Computed values

Within B1WC, Cs2FeF5 (P4/mmm, #123) is found to have a calculated band gap of 3.93 eV. Within WC, WRhNi2 (I4/mmm, #139) (-1.5% biaxial strain in the (100) plane, other dimensions held) is found to have a density of states within about 0.2 eV of the Fermi level of 0.693 states/eV per atom and a mean Fermi velocity of 3.333 10⁵ m/s. Within GGA-PBEsol, LaLuSe3 (Pnma) is found to have a hole mass (harmonic mean over directions) of 0.361 m_e. Within GGA-PBEsol, Mg5Ag6Al (Immm, #71) is found to have a volume of 17.3 Å³/atom. KHSe (Cc) was studied in GGA-PBEsol, where its lowest optical phonon at the zone centre (negative if imaginary) equals 32.03 cm⁻¹, its mean electronic relative permittivity equals 2.473, its onset of strong absorption (10 per μm) equals 4.749 eV, its reflectance at 589 nm equals 7.580 %, its refractive index at 589 nm equals 1.760 and its extinction coefficient at 589 nm equals 0.000. Within HSE06 hybrid DFT, CsCuC2 (P42/mmc, #131) is found to have a calculated smallest direct gap of 3.005 eV. Within DFT-LDA, Hf3NbO8 (P-4m2, #115) (-2.25% biaxial strain in the (001) plane, other dimensions held) is found to have a calculated band gap of 0.00 eV. Within MACE-MPA-0 (machine-learned potential), K6Bi2SC4O16 (Fd-3, #203) is found to have a volume of 16.7 Å³/atom. Within MACE-MPA-0 (machine-learned potential), hexaindium heptasulfide (In6S7) (P21/m, #11) (+0.75% biaxial strain in the (001) plane) is found to have a volume of 24.2 Å³/atom. Experimentally, unstrained In6S7 (P21/m) has a volume of 22.86 Å³/atom (diffraction). Within DFT-LDA, W2Ta3Ni (P4/mmm, #123) (+2.25% shear strain between [001] and [100]) is found to have a calculated band gap of 0.00 eV. BaVAs2O8 (C2/m, #12) (at 10 GPa) was studied in PET-OMat-S (machine-learned potential), where its volume equals 13.1 Å³/atom. Experiment gives BaVAs2O8 (P21/c) at ambient pressure a volume of 13.99 Å³/atom (diffraction). VW2MoSe8 (Imm2) was studied in r2SCAN+D3(BJ), where its volume equals 20.3 Å³/atom. Within DFT-LDA, Ru3RhPt2 (P3m1, #156) is found to have a density of states within about 0.2 eV of the Fermi level of 1.110 states/eV per atom. Ti3MoGe2 (P-3m1, #164) was studied in PET-OMat-S (machine-learned potential) (remark: without LO-TO splitting), where its highest zone-center phonon equals 303 cm-1. MgLi2SnSe4 (I-4, #82) was studied in PBEsol+SOC, where its volume equals 25.4 Å³/atom. cochromite (cobalt chromite) was studied in r2SCAN meta-GGA (remark: not the ground state), where its formation energy equals -2.11 eV/atom. As measured, it has a formation enthalpy of -1430 kJ/mol (298 K, thermochemical tables). FeCuSb2O6 (R3, #146) was studied in GGA-PBEsol, where its volume equals 13.2 Å³/atom. Within r2SCAN-L, Nb2Co3Zn2 (R-3m) (spins ferromagnetic) is found to have a magnetic moment of 0.14 μB/atom. IrCo2Cu2Al5 (C2/m, #12) was studied in GGA-PBEsol, where its volume equals 13.4 Å³/atom. Within mTASK, CsNa2TaSe3O (Cm, #8) (at 2 GPa) (remark: doubtful) is found to have an electron effective mass of 2.37 m_e. Within HSE06 hybrid DFT, K4Zn4As2BiSb (I4mm, #107) is found to have a calculated band gap of 0.19 eV. Within PBEsol+DMFT, Mn2Cu9Sb (P4/mmm, #123) (at 1.5 GPa) is found to have a largest lasting moment of a d shell in the paramagnet of 3.583 μB and a largest instantaneous moment of a d shell of 3.700 μB. ZnAl2SnO6 (R3, #146) (R3 order with 77% unlike pairs) was studied in SevenNet-l3i5 (machine-learned potential), where its elastic constant C44 equals 63.94 GPa, its highest zone-centre vibration of the computed cell equals 710.9 cm⁻¹, its energy relative to the R3 order with 100% unlike pairs equals 1.694 meV/atom, its Poisson's ratio (Hill average) equals 0.309, its longitudinal speed of sound in a polycrystal equals 7.340 km/s and its transverse speed of sound in a polycrystal equals 3.859 km/s. Within GGA-PBEsol, NaSbO2 (C2/c) is found to have a lowest optical phonon at the zone centre (negative if imaginary) of 68.49 cm⁻¹.